Compound & Space group & System & Method & Result \\
\hline
Ca$_{3}$Gd$_{9}$Al$_{13}$Si$_{7}$O$_{44}$N$_{4}$ & C2, no. 5 & - & PBEsol ΔSCF, scaled to measurement & E$_{abs}$(Ce³⁺, lowest 4f→5d) 2.16 eV; photon energy of Ce(III) 5d-4f luminescence 1.82 eV \\
Gd$_{7}$LuSi$_{6}$O$_{24}$ & R3, no. 146 & - & r2SCAN+U ΔSCF, scaled to measurement & E$_{abs}$(Ce³⁺, lowest 4f→5d) 3.80 eV; photon energy of Ce(III) 5d-4f luminescence 3.48 eV \\
La$_{3}$Si$_{6}$N$_{11}$ & P4bm, no. 100 & site: La1 & r2SCAN+U ΔSCF, scaled to measurement & E$_{abs}$(Ce³⁺, lowest 4f→5d) 2.75 eV; photon energy of Ce(III) 5d-4f luminescence 2.41 eV \\
Rb$_{2}$GdScO$_{4}$ & P2/c, no. 13 & - & PBEsol ΔSCF, scaled to measurement & E$_{abs}$(Ce³⁺, lowest 4f→5d) 2.16 eV; photon energy of Ce(III) 5d-4f luminescence 1.85 eV \\
Rb6BaCa4Zr3O14 & C2 & site: Ca2 & r2SCAN+U ΔSCF, scaled to measurement & E$_{abs}$(Ce³⁺, lowest 4f→5d) 1.97 eV \\